Simulation summary

1. C12H8AgN5O3 in C2: r2SCAN+rVV10 atomic volume 10.5 Å³ per atom; vs experiment: volume = 11.46 Å³/atom (293 K, diffraction)
2. BaH4O2Br2 in C2/m: SG4 atomic volume 23.9 Å³ per atom
3. Fe5Ga in C2/m, ISPIN = 1: LDA atomic volume 10.2 Å³ per atom
4. PdRu8 in I4/mmm: r2SCAN+SOC atomic volume 13.7 Å³ per atom
5. NaBCl4 in Cmcm: r2SCAN atomic volume 23.7 Å³ per atom
6. Al4Ta3NbO16 in C2: PBEsol atomic volume 10.1 Å³ per atom
7. Zr3SiO in Cmcm: MACE-MPA-0 (machine-learned potential) atomic volume 16.7 Å³ per atom
8. Fe3Ni5 in P4/mmm: SevenNet-l3i5 (machine-learned potential) atomic volume 11.3 Å³ per atom